Computed values

Formula; Space group; System; Method; Remark; Result; observed
Al2GeSiO7; Cm, no. 8; -; PBEsol; -; calculated band gap 3.67 eV; -
α-Sn; Fd-3m; -; GFN1-xTB (tight binding); -; volume 34.4 Å3/atom; volume = 34.19 Å³/atom (diffraction)
Ga2AlPAs2; Imm2, no. 44; +1.2% uniaxial deformation along [001]; PET-OMat-S+D3(BJ) (machine-learned potential); -; "strain-induced change in total energy 0.707 meV atom⁻¹; uniaxial stress (tension positive) 0.896 GPa"; -
ZrGeO4; P-421m; -; PBEsol; without LO-TO splitting; maximum zone-center phonon frequency (no LO-TO splitting) 790 cm-1; ZrGeO4 (I41/a): highest zone-centre phonon = 802 cm⁻¹ (powder, Raman spectroscopy)
HfNbN2; C2/m, no. 12; +1.2% uniaxial deformation along [100]; PBE; -; "maximum first-shell Hf–neighbour separation r_max 2.276 angstrom; average Poisson strain -0.320 %"; -
HfSnS4; P3m1, no. 156; [1-100], [11-20] shear strain component = +2.25%; GW (G0W0 from PBE); -; calculated band gap 1.93 eV; -
LaCuSbCl; R3m; -; revPBE; -; E_form -0.65 eV/atom; -
SnGe7Si4; P3m1, no. 156; -; HSE06; -; calculated lowest direct bandgap 0.210 eV; -
InGa2AlAs4; R3m, no. 160; -; r2SCAN; doubtful: it includes the strain energy of another functional's geometry; E_form -0.45 eV/atom; -
Sn3GeO8; Pmmm, no. 47; biaxially strained by -0.5% in the (001) plane; PET-OMat-S (machine-learned potential); -; volume 11.8 Å3/atom; -
Pb3ZrTi2O9; Cmmm, no. 65; -; r2SCAN+rVV10; without LO-TO splitting; maximum zone-center phonon frequency (no LO-TO splitting) 815 cm-1; -
Pb3HfZr2O9; P3m1, no. 156; -; PBEsol; -; effective mass of electrons 0.35 m0; -